First-principles data

perovskite SrTiO3 with 2 Ba for Sr and 2 Zr for Ti in 8 formula units, one quasi-random cell, stress-free, space group Cc, pseudocubic axes a ≤ b ≤ c; LDA (remark: not checked against measurements); a-axis lattice constant 3.932 Å; lattice constant b 3.932 Å; c lattice parameter 3.939 Å; Vf.u. 60.90 Å^3; mean interoctahedral B–X–B bond angle 166.8 deg; maximum angular distortion of the unit cell from 90° 0.2 deg
polar orthorhombic (Pca21) Hf0.25Zr0.75O2 with Ti on 3.12% of the cation sites, relaxed lattice parameters and positions (zero stress), one Zr24Hf7TiO64 SQS, no configurational averaging; r2SCAN (remark: not checked against measurements); a-axis lattice constant 5.276 Å; b 5.052 Å; c-axis lattice constant 5.082 Å
zinc blende Zn0.67Mg0.33O with In on 8.33% of the cation sites and compensating vacancies on 4.17% of the cation sites, stress-free, one quasi-random Zn26Mg16In4O48 cell; r²SCAN+rVV10 (remark: not checked against measurements); a-axis lattice constant 4.582 Å
(Ca, Sn) co-doped layered hexagonal AlN with 12.5% Ca and 12.5% Sn on the cation sites, layers held flat, relaxed lattice parameters and positions (zero stress), one Al36Ca6Sn6N48 SQS, no configurational averaging; PBEsol (remark: not checked against measurements); a-axis lattice constant 3.429 Å; c-axis lattice constant 4.366 Å
wurtzite ZnS alloyed with Cd at 4.17% of the cation sites, relaxed lattice parameters and positions (zero stress), one Zn46Cd2S48 SQS, no configurational averaging; PBEsol (remark: not checked against measurements); a-axis lattice constant 3.796 Å; c-axis lattice constant 6.230 Å
perovskite BaZrO3 with 2 Nb for Zr and 1 Ba vacancy in 8 formula units, lowest arrangement found, stress-free, space group R-3m, pseudocubic axes a ≤ b ≤ c; PBEsol (remark: not checked against measurements); a-axis lattice constant 4.137 Å; lattice constant b 4.137 Å; c lattice parameter 4.137 Å; Vf.u. 70.83 Å^3; mean interoctahedral B–X–B bond angle 174.8 deg; maximum angular distortion of the unit cell from 90° 0.2 deg
Y,Ge-codoped polar orthorhombic (Pca2_1) HfO2 with Y on 12.5% and Ge on 6.25% of the cation sites and compensating vacancies on 3.12% of the O sites, relaxed lattice parameters and positions (zero stress), one Hf26Y4Ge2O62 SQS, no configurational averaging; HSE06 (remark: not checked against measurements); a-axis lattice constant 5.247 Å; b 5.078 Å; c-axis lattice constant 5.110 Å
perovskite CaTiO3 with 2 Gd for Ca and 1 Ca vacancy in 8 formula units, lowest arrangement found, stress-free, space group Pm, pseudocubic axes a ≤ b ≤ c; LDA (remark: not checked against measurements); a-axis lattice constant 3.761 Å; lattice constant b 3.765 Å; c lattice parameter 3.775 Å; Vf.u. 53.45 Å^3
B1-phase Al0.67Sc0.33N with Ca occupying 8.33% and Si occupying 8.33% of cation sites, relaxed lattice parameters and positions (zero stress), one Al24Sc16Si4Ca4N48 SQS, no configurational averaging; r²SCAN+rVV10 (remark: not checked against measurements); a-axis lattice constant 4.283 Å
TiO2 in the rutile structure with Ti partially replaced by In and V (1 and 1, respectively, in 16 formula units), most stable of the configurations tested, unstressed, monoclinic Cm, axes as in ideal rutile with a ≤ b; LDA (remark: not checked against measurements); a-axis lattice constant 4.573 Å; lattice constant b 4.573 Å; c lattice parameter 2.934 Å; Vf.u. 30.67 Å^3; maximum angular distortion of the unit cell from 90° 0.2 deg
(Li, Si) co-doped layered hexagonal AlN with 12.5% Li and 25% Si on the cation sites, layers held flat, relaxed lattice parameters and positions (zero stress), one Al30Si12Li6N48 SQS, no configurational averaging; LDA (remark: not checked against measurements); a-axis lattice constant 3.271 Å; c-axis lattice constant 4.023 Å
Mg-substituted ZnS in the layered hexagonal phase, kept flat, with Mg at 25% cation-site occupancy, relaxed lattice parameters and positions (zero stress), one Zn36Mg12S48 SQS, no configurational averaging; r2SCAN (remark: not checked against measurements); a-axis lattice constant 4.028 Å; c-axis lattice constant 5.735 Å
Sr-Sn codoped zincblende GaN with 16.7% and 16.7% of the cations replaced, respectively, relaxed lattice parameters and positions (zero stress), one Ga32Sr8Sn8N48 SQS, no configurational averaging; PBEsol (remark: not checked against measurements); a-axis lattice constant 4.733 Å
(Zn, Sn) co-doped layered hexagonal GaN with 16.7% Zn and 16.7% Sn on the cation sites, layers held flat, relaxed lattice parameters and positions (zero stress), one Ga32Zn8Sn8N48 SQS, no configurational averaging; r2SCAN (remark: not checked against measurements); a-axis lattice constant 3.371 Å; c-axis lattice constant 4.830 Å
perovskite SrZrO3 with 2 Y for Zr and 1 O vacancy in 8 formula units, lowest arrangement found, stress-free, space group Pm, pseudocubic axes a ≤ b ≤ c; PBEsol (remark: not checked against measurements); a-axis lattice constant 4.102 Å; lattice constant b 4.128 Å; c lattice parameter 4.137 Å; Vf.u. 70.05 Å^3; mean interoctahedral B–X–B bond angle 153.2 deg; maximum angular distortion of the unit cell from 90° 0.7 deg
La/N co-doped BaZrO3 perovskite (1 La replacing Ba and 1 N replacing O per 8 f.u.), lowest-energy config. found, stress = 0, SG P1, pseudocubic a ≤ b ≤ c; PBEsol (remark: not checked against measurements); a-axis lattice constant 4.149 Å; lattice constant b 4.155 Å; c lattice parameter 4.199 Å; Vf.u. 72.38 Å^3; mean interoctahedral B–X–B bond angle 165.9 deg; maximum angular distortion of the unit cell from 90° 0.1 deg
Al-substituted Zn0.67Mg0.33O in the zinc blende structure, 12.5% of cation sites, charge-balanced by empty cation sites (6.25% of cation sites), relaxed lattice parameters and positions (zero stress), one Zn23Mg16Al6O48 SQS, no configurational averaging; PBEsol (remark: not checked against measurements); a-axis lattice constant 4.526 Å
(100)-oriented anatase TiO2/HfO2 superlattice, stacking 3/1, all stresses relaxed, space group P21/m, reference axes of ideal anatase; LDA (remark: not checked against measurements); a-axis lattice constant 3.780 Å; lattice constant b 3.794 Å; c lattice parameter 9.788 Å; Vf.u. 35.09 Å^3; maximum angular distortion of the unit cell from 90° 0.9 deg
Li-P codoped zincblende AlN with 4.17% and 4.17% of the cations replaced, respectively, relaxed lattice parameters and positions (zero stress), one Al44Li2P2N48 SQS, no configurational averaging; LDA (remark: not checked against measurements); a-axis lattice constant 4.335 Å
Sr-Si codoped zincblende AlN with 12.5% and 12.5% of the cations replaced, respectively, relaxed lattice parameters and positions (zero stress), one Al36Sr6Si6N48 SQS, no configurational averaging; PBEsol (remark: not checked against measurements); a-axis lattice constant 4.484 Å
B1-phase AlN with Mg occupying 6.25% and Mo occupying 2.08% of cation sites, relaxed lattice parameters and positions (zero stress), one Al44Mg3MoN48 SQS, no configurational averaging; r²SCAN+rVV10 (remark: not checked against measurements); a-axis lattice constant 4.059 Å
Be-Ge codoped zincblende GaN with 16.7% and 16.7% of the cations replaced, respectively, relaxed lattice parameters and positions (zero stress), one Ga32Be8Ge8N48 SQS, no configurational averaging; r²SCAN+rVV10 (remark: not checked against measurements); a-axis lattice constant 4.397 Å
a (001) superlattice of rock-salt MgO and BeO, 2 and 1 cation planes in turn, stress-free, space group Cm, pseudocubic axes a ≤ b; PBEsol (remark: not checked against measurements; the rock-salt cell is probably only metastable; functionals give different forms of the rock-salt cell); a-axis lattice constant 4.088 Å; lattice constant b 4.088 Å; c lattice parameter 4.416 Å; Vf.u. 18.43 Å^3; maximum angular distortion of the unit cell from 90° 1.6 deg
zinc blende GaN with Zn on 37.5% of the cation sites and Mo on 12.5% of the cation sites, stress-free, one quasi-random Ga24Zn18Mo6N48 cell; PBEsol (remark: not checked against measurements); a-axis lattice constant 4.560 Å
Ge,Sn-codoped polar orthorhombic ZrO2 (Pca2₁) with 3.12% Ge and 3.12% Sn on the cation sites, relaxed lattice parameters and positions (zero stress), one Zr30GeSnO64 SQS, no configurational averaging; LDA (remark: not checked against measurements); a-axis lattice constant 5.222 Å; b 5.006 Å; c-axis lattice constant 5.027 Å
TiO2 in the rutile structure with Ti partially replaced by Er and Ta (1 and 1, respectively, in 16 formula units), most stable of the configurations tested, unstressed, monoclinic Cm, axes as in ideal rutile with a ≤ b; LDA (remark: not checked against measurements; the rutile cell can't hold a distortion that may lower it); a-axis lattice constant 4.585 Å; lattice constant b 4.585 Å; c lattice parameter 2.960 Å; Vf.u. 31.12 Å^3; maximum angular distortion of the unit cell from 90° 0.4 deg
layered hexagonal (held flat) GaN with Mg on 16.7% of the cation sites and Ta on 8.33% of the cation sites, stress-free, one quasi-random Ga36Mg8Ta4N48 cell; r2SCAN (remark: not checked against measurements); a-axis lattice constant 3.388 Å; c-axis lattice constant 4.567 Å
B1-phase ZnO with Li occupying 16.7% and Al occupying 16.7% of cation sites, relaxed lattice parameters and positions (zero stress), one Zn32Li8Al8O48 SQS, no configurational averaging; PBEsol (remark: not checked against measurements); a-axis lattice constant 4.192 Å
zinc-blende phase of AlN in which calcium substitution for 6.25% of the cations is compensated by vacancies on 2.08% of the nitrogen sublattice, relaxed lattice parameters and positions (zero stress), one Al45Ca3N47 SQS, no configurational averaging; PBEsol (remark: not checked against measurements); a-axis lattice constant 4.425 Å
Nb3B4 in Immm; RPBE; cell parameter a 3.1631 Å; lattice constant b 3.3248 Å; c lattice constant 14.1851 Å [measured: a = 3.137, b = 3.305, c = 14.82 Å (diffraction, on the paper's own axes)]
ZrO2:(Y,Cl) in the polar Pca2₁ phase, 3.12% cation-site Y and 1.56% anion-site Cl, relaxed lattice parameters and positions (zero stress), one Zr31YO63Cl SQS, no configurational averaging; r2SCAN (remark: not checked against measurements); a-axis lattice constant 5.310 Å; b 5.099 Å; c-axis lattice constant 5.117 Å
In-substituted GaN in the layered hexagonal phase, kept flat, with In at 8.33% cation-site occupancy, epitaxial constraint: wurtzite-phase (0001), biaxial strain 0%, single quasirandom configuration, Ga44In4N48; r²SCAN+rVV10 (remark: not checked against measurements); a-axis lattice constant 3.207 Å; c-axis lattice constant 5.124 Å